DFT results

Q: What does HSE give for CsRbK2S2 (P4mm)?
A: The computed min. direct gap is 3.105 eV.

Task: estimate the r2SCAN+rVV10 result for AuC₂N₃ (#63) (biaxially strained by -1.2% in the (001) plane).
Answer: computed min. direct gap 2.264 eV

Q: What does r2SCAN+D3(BJ)-ATM give for ZrAg₂F₆ (#162)?
A: The computed min. direct gap is 2.953 eV.

Q: What does GW (G₀W₀@HSE06) give for In2Al3As4Sb (Cm) (on the lattice of In2Al3P4Sb)?
A: The computed min. direct gap is 2.262 eV.

Q: What does HSE give for Sr2AgAs (R-3m) (on the lattice of Sr2AgP)?
A: The computed min. direct gap is 1.001 eV.

Task: estimate the rSCAN result for HfK₂Cl₂Br₄ (#12).
Answer: computed min. direct gap 3.637 eV

Task: estimate the PBEsol+D3(BJ) result for CdZnHgMgTe₄ (#8) (biaxially strained by -1% in the (010) plane).
Answer: computed min. direct gap 0.561 eV

Q: What does MN15-L give for KNbO3 (R-3)?
A: The computed min. direct gap is 4.742 eV.

Measurements on unstrained AgInTe2 (I-42d) find a smallest direct gap of 1.12 eV (300 K, absorption).
Q: What does r²SCAN give for chalcopyrite silver indium telluride (+2.25% axial strain along [110] at fixed cross-section)?
A: The computed min. direct gap is 0.502 eV.

Task: estimate the DD-RSH-CAM result for Mg4TaNbN6 (Cm) (at 5 GPa).
Answer: computed min. direct gap 3.384 eV

Task: estimate the r2SCAN+D4 result for AuNa₃S₂ (#167).
Answer: computed min. direct gap 3.395 eV

Experimentally, LaNbO4 (C2/c) has an optical gap of 4.35 eV (from a fit that allows for excitons, at an unstated temperature, by diffuse reflectance, on a powder).
Q: What does HSE give for scheelite lanthanum niobate (uniaxial strain ∥ [001]: -3%)?
A: The computed min. direct gap is 5.773 eV.

Task: estimate the HSE result for Ga₂In₂P₃As (#35) (lattice fixed to that of In₂Ga₂P₃Sb).
Answer: computed min. direct gap 1.072 eV

Task: estimate the r2SCAN0 result for Al₃InP₂As₂ (#160).
Answer: computed min. direct gap 3.537 eV

Task: estimate the CAM-B3LYP result for Hg₂BeSe₂Te (#44).
Answer: computed min. direct gap 3.172 eV

When unstrained Ba2WO5 (Pnma) is measured, the band gap is 3.9 eV (powder, UV-vis diffuse reflectance).
Task: estimate the RS-DDH result for Ba2WO5 (Pnma) (+3.6% uniaxial strain along [100], other dimensions held).
Answer: computed min. direct gap 5.053 eV

Q: What does PBEsol+D3 give for CsKNa2Se2 (P4mm)?
A: The computed min. direct gap is 1.935 eV.

Q: What does GW (G₀W₀@PBEsol) give for Mg5SSeTe3 (R3m) (-0.8% uniaxial strain along [0001])?
A: The computed min. direct gap is 2.854 eV.

Task: estimate the GGA-PBEsol result for InGaKCsCl₆ (#146).
Answer: computed min. direct gap 1.970 eV

Task: estimate the r2SCAN+rVV10 result for Sc₂SiGeS₆ (#146) (lattice fixed to that of Sc₂SiGeSe₆).
Answer: computed min. direct gap 1.689 eV

Task: estimate the DSH result for CaSrC₄N₄S₄ (#5).
Answer: computed min. direct gap 6.385 eV

Task: estimate the HSE result for K₂GeSnBi₂ (#156) (remark: doubtful: the gap is so narrow that the bands may be crossed or inverted).
Answer: computed min. direct gap 0.329 eV

Task: estimate the GGA-PBEsol result for Zn₃CdS₃Te (#8).
Answer: computed min. direct gap 0.239 eV

Task: estimate the DD-r2SCANH result for CuBaO₄ (#2).
Answer: computed min. direct gap 2.649 eV